According to HSE06+D3(BJ), Cs3Rb2Br2I3 in I4/mmm (+2.4% uniaxial strain along [001]) has a calculated VBM–CBM gap of 4.74 eV.
At the PBEsol level, BeTe3 in P-42_1m shows a theoretical density of 5.602 g cm⁻³, a mean distance to the closest neighbouring atom of 2.660 Å, an a-axis length of 7.164 Å, a unit-cell parameter c of 4.526 Å and a ⟨d⟩ from the Be site to its 14 NNs of 3.834 Å.
According to PET-OMAD-S (machine-learned potential), CsCu2Cl3 in Cmcm has an atomic volume of 25.6 Å³/atom. As measured, it has a volume of 26.35 Å³/atom (diffraction).
According to PBEsol, ordered Sn0.5Ge0.5 in C2/m (+1.5% biaxial strain in the (010) plane) has a distance from tin to the furthest atom in its first coordination sphere of 3.425 Å and a strain along the (010) plane normal of -0.730 %.